In4Te3 (space group R-3m), (10-11) surface, 11.1 Å film | DFT-r2SCAN | calculated energy band gap: 0.00 eV [experiment: bulk In4Te3 (In4Se3 type, orthorhombic, Pnnm): band gap 0.48 eV (direct)]
D03 triiron aluminide (110) surface, 4.1 Å thick layer | DFT-PBE | calculated energy band gap: 0.00 eV [experiment: bulk Fe3Al (Fm-3m): band gap 0 eV (metallic, no gap)]
HfSiC2 (11-20) surface (space group R3m), 6.6 Å thick layer | HSE06@PBE | calculated energy band gap: 1.56 eV
H2FeO2 (space group P-3m1), sheet, 5 layers | LDA+U | calculated energy band gap: 1.24 eV
monoclinic NaOH (space group P21/m), (010) surface, 11.8 Å film | PBE+D3 | calculated energy band gap: 2.95 eV
CsKSn4Cl10 (space group I422) | DFT-HSE06 | calculated energy band gap: 3.87 eV
LuGa3 (111) surface (space group Pm-3m), 4.8 Å thick layer | DFT-r2SCAN | calculated energy band gap: 0.00 eV [experiment: bulk LuGa3 (Pm-3m): band gap 0 eV (a metal, no gap)]
lithium carbonate (Li2CO3) (space group C2/m) | HSE06@PBE | calculated energy band gap: 6.58 eV [experiment: Li2CO3 (C2/c): optical gap 7.5 eV (roughly, between 7.1 and 7.6 eV by the onset's assumed shape, at 295 K, by reflection electron energy loss spectroscopy)]
CaLaCd2, thin (110)-oriented layer, ~11 Å thick, outermost Ca replaced by Y | DFT-r2SCAN | calculated energy band gap: 0.00 eV
Ti2AuCu (110) surface (space group P4mm), 9.0 Å thick layer | WC | calculated energy band gap: 0.00 eV
Zn3CdTe2Se2 (space group Cmm2) | HSE06@PBE | calculated energy band gap: 1.55 eV
GaAl4P3As2 (space group Imm2), (100) surface, 5.9 Å film | PBE0@PBE | calculated energy band gap: 1.69 eV
Cu2InAl3 (space group Fmm2) | PBEsol+D3(BJ) | calculated energy band gap: 0.00 eV
SnSi, thin (100)-oriented layer, ~11 Å thick, outermost Si replaced by In | DFT-PBE | calculated energy band gap: 0.00 eV
Ga2SeS (space group Pmn21), (100) surface, 9.3 Å film | PBE0@PBE | calculated energy band gap: 2.52 eV
MgPbO2 (space group P4mm), sheet, 1 layer | PBE+D3(BJ) | calculated energy band gap: 2.58 eV
GeSi3 (11-20) surface (space group P3m1), H-passivated thin film, t = 15.6 Å | DFT-r2SCAN | calculated energy band gap: 1.10 eV
CdTeMoO6 (space group P-421m) | HSE06@PBE | calculated energy band gap: 4.52 eV [experiment: band gap 3.59 eV (tetragonal)]
Cd3Ga2SnO8 (space group Cm) | PBE0@PBE | calculated energy band gap: 2.54 eV
YGa2 (11-20) surface (space group P6/mmm), 10.6 Å thick layer | DFT-PBE | calculated energy band gap: 0.00 eV [experiment: bulk YGa2 (C32, P6/mmm): band gap 0 eV (a metal, no gap)]
1T-HfS2 (space group P-3m1), sheet, 2 layers | optB86b-vdW | calculated energy band gap: 1.11 eV [experiment: bulk HfS2 (P-3m1): band gap 1.9 eV]
AlTaO4 (space group Pbcn), (010) surface, 16.9 Å film | PBE0@PBE | calculated energy band gap: 5.93 eV
IrAgSi2 (100) surface (space group Pmn21), 5.4 Å thick layer | DFT-PBEsol | calculated energy band gap: 0.00 eV
rutile hafnium oxide (001) surface, 4.8 Å thick layer | DFT-PBE | calculated energy band gap: 2.53 eV [experiment: bulk HfO2 (phase not stated): band gap 5.6 eV]
Mg2Ag4SiGeTe8 (space group C2) | DFT-HSE06 | calculated energy band gap: 1.14 eV
BiSbSe2Te (space group R-3m), two-dimensional crystal, 3 ML | DFT (LDA) | calculated energy band gap: 0.37 eV [experiment: bulk BiSbSe2Te (alloy, R-3m): band gap 0.26 eV (5 K, onset of infrared transmittance)]
Li4C2SO5 (space group C2) | DFT-r2SCAN | calculated energy band gap: 4.19 eV
SnSi2 (space group P3m1), (11-20) surface, 4.1 Å film, hydrogen-capped | HSE06@PBE | calculated energy band gap: 2.68 eV
potassium tetrafluoropalladate(II) (K2PdF4) (space group I4/mmm) | revPBE | calculated energy band gap: 0.00 eV
MnCo2Ni (space group Pmm2) | DFT-PBE | calculated energy band gap: 0.00 eV
WSSe (space group P-6m2) | PBE+D3(BJ) | calculated energy band gap: 0.85 eV [experiment: WSSe (P3m1): optical gap 1.89 eV (film, 1 layer, 4 K, reflectance contrast and photoluminescence)]
zirconia (ZrO2) (space group P42/nmc), (100) face, 3.6 Å thick layer | BLYP | calculated energy band gap: 3.58 eV [experiment: bulk ZrO2 (tetragonal, P42/nmc): band gap 5.8 eV]